{"compound": "triclinic C3S8", "space_group": "P-1", "method": "r²SCAN+rVV10", "bulk modulus B [GPa]": 14}
{"compound": "orthorhombic ScMgGa2 intermetallic", "space_group": "Amm2", "method": "DFT-r2SCAN", "bulk modulus B [GPa]": 70}
{"compound": "orthorhombic potassium sodium gallium phosphide K2NaGaP2", "space_group": "Ibam", "method": "DFT-r2SCAN", "bulk modulus B [GPa]": 27}
{"compound": "Hf2Zr2N3", "space_group": "C2/m", "method": "DFT-r2SCAN", "bulk modulus B [GPa]": 219}
{"compound": "hexagonal B2Ta", "experiment": "bulk modulus = 336.3 GPa (AlB2-type hexagonal, powder, equation of state from high-pressure X-ray diffraction)", "method": "r²SCAN+rVV10", "bulk modulus B [GPa]": 321}
{"compound": "Ba5Ru2O9(O2)", "space_group": "C2/c", "method": "DFT-r2SCAN", "bulk modulus B [GPa]": 92}
{"compound": "CSnV2 MAX phase", "space_group": "P63/mmc", "method": "DFT-r2SCAN", "bulk modulus B [GPa]": 139}
{"compound": "C36 Laves phase MgNi2", "method": "DFT-r2SCAN", "bulk modulus B [GPa]": 137}
{"compound": "orthorhombic rubidium silver vanadium selenide Rb2AgVSe4", "space_group": "Fddd", "method": "r²SCAN+rVV10", "bulk modulus B [GPa]": 20}
{"compound": "AgCd2GaTe4", "space_group": "I-4", "method": "r²SCAN+rVV10", "bulk modulus B [GPa]": 46}
{"compound": "tetragonal Sc4Se3Si", "space_group": "I4/mmm", "method": "DFT-r2SCAN", "bulk modulus B [GPa]": 85}
{"compound": "cubic Cs3SbSe3", "space_group": "P213", "method": "r²SCAN+rVV10", "bulk modulus B [GPa]": 13}
{"compound": "orthorhombic Co5Al3 intermetallic", "space_group": "Cmmm", "method": "DFT-r2SCAN", "bulk modulus B [GPa]": 190}
{"compound": "monoclinic scandium tantalum germanide Sc2Ta3Ge4", "space_group": "P21/c", "method": "DFT-r2SCAN", "bulk modulus B [GPa]": 155}
{"compound": "trigonal Y2Ag2InSn intermetallic", "space_group": "P3m1", "method": "r²SCAN+rVV10", "bulk modulus B [GPa]": 78}
{"compound": "Zr3TaSi2", "space_group": "Fmm2", "method": "DFT-r2SCAN", "bulk modulus B [GPa]": 152}
{"compound": "rhombohedral yttrium vanadium oxide Y3VO6", "space_group": "R-3", "method": "r²SCAN+U", "bulk modulus B [GPa]": 159}
{"compound": "Li4Fe3GaO8", "space_group": "P-4m2", "method": "r²SCAN+U+rVV10", "bulk modulus B [GPa]": 145}
{"compound": "In3GaBi4", "space_group": "I-42m", "method": "r²SCAN+rVV10", "bulk modulus B [GPa]": 40}
{"compound": "monoclinic cesium gallium selenide Cs3GaSe3", "space_group": "P21/c", "method": "r²SCAN+rVV10", "bulk modulus B [GPa]": 17}
{"compound": "Sr2Ag3", "space_group": "Cmcm", "method": "DFT-r2SCAN", "bulk modulus B [GPa]": 35}
{"compound": "monoclinic tin selenide SnSe2", "space_group": "P21/c", "method": "r²SCAN+rVV10", "bulk modulus B [GPa]": 11}
{"compound": "tetragonal TaNb2Mo2 intermetallic", "space_group": "I4/mmm", "method": "DFT-r2SCAN", "bulk modulus B [GPa]": 217}
{"compound": "orthorhombic nickel hafnium silicide Ni2HfSi", "space_group": "Pnma", "method": "DFT-r2SCAN", "bulk modulus B [GPa]": 196}
{"compound": "monoclinic Ge2MnSe4", "space_group": "C2/m", "method": "r²SCAN+rVV10", "bulk modulus B [GPa]": 31}
{"compound": "tetragonal Ru2Pt intermetallic", "space_group": "I4/mmm", "method": "DFT-r2SCAN", "bulk modulus B [GPa]": 306}
{"compound": "tetragonal Y4ZrRh5 intermetallic", "space_group": "P4/mmm", "method": "DFT-r2SCAN", "bulk modulus B [GPa]": 126}
{"compound": "monoclinic Li7Pd5 intermetallic", "space_group": "C2/m", "method": "DFT-r2SCAN", "bulk modulus B [GPa]": 63}
{"compound": "T2-phase B2GeTa5", "method": "DFT-r2SCAN", "bulk modulus B [GPa]": 249}
{"compound": "tetragonal ordered Ta0.4Nb0.6", "space_group": "I4/mmm", "method": "DFT-r2SCAN", "bulk modulus B [GPa]": 186}
{"compound": "monoclinic tungsten oxide W2O5", "space_group": "P2/m", "method": "r²SCAN+U+rVV10", "bulk modulus B [GPa]": 218}
{"compound": "monoclinic Au2CdGeS2Se2", "space_group": "C2", "method": "r²SCAN+rVV10", "bulk modulus B [GPa]": 42}